First-principles data

We ran PBE on HfSe2 in P42/nmc (at 0.5 GPa) and found that its (V − V_0)/V_0 is -0.630 %.
We ran PET-OMAD-S (machine-learned potential) on CsCl-type AgLa and found that its formation energy from the elements is -0.34 eV/atom.
We ran vdW-DF-cx on O2SnZn in P4mm and found that its effective mass of electrons is 0.51 m_0.
We ran PBE+D3 on LuInO3 in P63/mmc and found that its energy relative to the C2/m phase is -19.68 meV/atom.
When rutile O2Ti (+3% uniaxial strain parallel to [001]) is calculated with PBEsol (remark: without LO-TO splitting), the ω_max(Γ) is 790 cm⁻¹. In experiments on unstrained O2Ti (rutile, P42/mnm), the highest zone-centre phonon is 826 cm⁻¹ (B2g, highest Raman-active mode).
We ran HSE06@PBE on Ga5AlN6 in P3m1 and found that its theoretical bandgap energy is 3.47 eV.
When AgAl2Co in P4/mmm (at p = 6 GPa) is calculated with PBEsol, the total magnetic moment per atom is 0.11 μB/atom.
We ran MACE-MPA-0 (machine-learned potential) on Sr2PbNbO6 in P4/mmm and found that its cell volume per atom is 15.5 Å³/atom.
When wurtzite AlAs in P63mc is calculated with revPBE, the cell volume per atom is 24.2 Å³/atom. Measurements on AlAs (F-43m) find a volume of 22.67 Å³/atom (diffraction).
When HfNbO6Pb2 in P4/mmm (+1.5% equibiaxial strain in (100)) is calculated with PBE, the cell volume per atom is 14.2 Å³/atom.
When ordered Ta0.25Nb0.75C in C2/m (at p = 4.5 GPa) is calculated with revTPSS, the electronic density of states near the Fermi level (within about 0.2 eV) is 0.353 states/eV per atom.
When Ag3Au3Sn2 in R-3m (on the lattice of Ag3Cu3Sn2) is calculated with PBEsol, the electronic density of states near the Fermi level (within about 0.2 eV) is 0.220 states/eV per atom.